First-principles data

formula  symmetry  system  functional  remark  result  experiment
TiNbC$_2$  P4/mmm  -  SevenNet-0 (machine-learned potential)  -  polycrystalline shear modulus in the Voigt-Reuss-Hill approximation 134.4 GPa; Hill Young's modulus E$_H$ 347.4 GPa; stiffness matrix element C11 455.2 GPa; stiffness matrix element C12 251.9 GPa; stiffness matrix element C13 133.9 GPa; stiffness matrix element C33 567.4 GPa  -
cubic perovskite KMgF3  Pm-3m  -  PBE  -  conduction-band effective mass 0.52 m_0  -
Ruddlesden-Popper Sr$_2$SnO$_4$  I4/mmm  -0.8% (110) biaxial strain  r2SCAN  -  conduction-band effective mass 0.37 m_0  -
Heusler MnAu$_2$Al  -  -  revPBE  doubtful: it includes the strain energy of another functional's geometry  formation energy from the elements -0.26 eV/atom  -
TiCo$_2$Hg  Fm-3m  -  PET-OMat-S (machine-learned potential)  -  lowest zone-center optical phonon frequency (negative if imaginary) 171.7 1/cm  -
HgB$_2$CGe  Pmn2$_1$  -  PBEsol  -  volume 14.5 Å³/atom  -
perovskite cesium cadmium fluoride  -  biaxial ε_∥ = -1.6%, (001) plane  PET-OMAD-S+D3(BJ) (machine-learned potential)  -  volume 17.0 Å³/atom  -
In$_2$GaAlP$_4$  Cm  -  HSE06@PBE  -  calculated direct band gap 2.046 eV  -
LuNbP$_2$I$_2$  Pm  +4.5% (100) biaxial strain  GW (G0W0 from PBE)  doubtful  calculated energy band gap 1.67 eV  -
Ga$_2$AlN$_2$Sb  P3m1  -  PBEsol  -  volume 16.1 Å³/atom  -
NbSSe  -  sheet, +3% biaxial strain in its plane  PET-OMat-S (machine-learned potential)  -  lowest zone-center optical phonon frequency (negative if imaginary) 150.1 1/cm  -
GeSi$_2$O$_6$  C2  uniaxial strain ∥ [001]: +2.4%, transverse dimensions constant  GLLB-SC  doubtful  hole eff. mass (directional harmonic avg.) 4.493 m_0  -
CdZnSSe  P3m1  -  MACE-MPA-0 (machine-learned potential)  -  volume 24.9 Å³/atom  -
InBiPBr  -  2D slab  MACE-MPA-0 (machine-learned potential)  -  average in-plane Young's modulus Y$_{2D}$ 22.89 N/m  -
β-CuI  P6$_3$mc  -  MACE-MPA-0+D3(BJ) (machine-learned potential)  -  lowest zone-center optical phonon frequency (negative if imaginary) 33.73 1/cm  -
Fe$_2$PtCo  Pmm2  -  PET-OMat-S (machine-learned potential)  -  volume 12.7 Å³/atom  -
MgZnO$_2$  C2/m  -  MACE-MPA-0 (machine-learned potential)  -  volume 9.9 Å³/atom  -
Sc$_2$ZrAs$_2$S$_2$  Pmmm  +3% (010) biaxial strain, out-of-plane dimension fixed  LDA  -  DOS near E$_F$ (about ±0.2 eV) 0.414 states/eV per atom; strain energy per atom 29.05 meV/atom; average in-plane normal stress (+ tensile, − compressive) 6.963 GPa  -
In$_2$GaBAs$_4$  Pm  -  SevenNet-0 (machine-learned potential)  -  lowest zone-center optical phonon frequency (negative if imaginary) 40.20 1/cm  -
InGaAl2O6  Cm  -  revTPSS  -  calculated direct band gap 2.659 eV  -
InGaAlP3  Cm  -4.5% uniaxial strain along [010]  PBE  -  unit cell dimension a 13.31 Å; b lattice parameter 3.811 Å; c 5.772 Å; density 3.832 g/cm^3; average nearest-neighbor distance 2.395 Å; shortest P–neighbor distance in the first coordination shell 2.365 Å  -
SiGe  Cm  +1.6% (010) biaxial strain  GFN1-xTB (tight binding)  without LO-TO splitting  highest phonon wavenumber at q = 0 (without LO–TO splitting) 418 1/cm  Si0.5Ge0.5 (diamond-type random alloy, Fd-3m): highest zone-centre phonon = 490 cm⁻¹ (film, 300 K, Raman scattering)
Sr$_2$ZrTiO$_6$  Amm2  relaxed from orthorhombic Amm2  r2SCAN  -  formation energy from the elements -3.49 eV/atom  -
Cs$_4$CaNi$_3$F$_{12}$  R-3m  -  PBE+U  -  net magnetic moment μ 0.30 μB per atom  -
Hg3Ga3Se2STe3  -  sheet  PBEsol  -  average nearest-neighbor distance 2.545 Å; thickness between the outermost atoms 5.817 Å; unit cell dimension a 6.287 Å; average nearest-neighbor distance at the 4-coordinate Hg site 2.849 Å  -
CaMn$_2$PAs  P3m1  at 8 GPa  PBEsol  -  net magnetic moment μ 0.06 μB per atom  -
NbWCN  P3m1  +2.25% (0001) biaxial strain  PBEsol  -  DOS near E$_F$ (about ±0.2 eV) 0.171 states/eV per atom; average Fermi velocity 3.074 10⁵ m/s; strain energy per atom 26.60 meV/atom; average in-plane normal stress (+ tensile, − compressive) 16.84 GPa  -
Ga$_6$SbAs$_5$  P3m1  +3% (11-20) biaxial strain  PBEsol  -  strain energy per atom 17.41 meV/atom; average in-plane normal stress (+ tensile, − compressive) 3.864 GPa  -
ZrVTe$_8$  P422  -  PET-OMat-S (machine-learned potential)  -  polycrystalline shear modulus in the Voigt-Reuss-Hill approximation 20.21 GPa; Hill Young's modulus E$_H$ 48.97 GPa; stiffness matrix element C11 71.89 GPa; stiffness matrix element C12 8.36 GPa; stiffness matrix element C13 10.71 GPa; stiffness matrix element C33 53.35 GPa  -
Sn$_3$SSe$_5$  P3m1  -  SevenNet-0+D3(BJ) (machine-learned potential)  -  lowest zone-center optical phonon frequency (negative if imaginary) 17.38 1/cm  -
InSbSe$_3$  R3m  +1.5% (0001) biaxial strain  MACE-MPA-0+D3(BJ) (machine-learned potential)  -  strain energy per atom 3.203 meV/atom; average in-plane normal stress (+ tensile, − compressive) 1.313 GPa  -
GaAl$_2$BN$_4$  P-6m2  at 1 GPa  r2SCAN+D4  -  calculated energy band gap 2.15 eV  -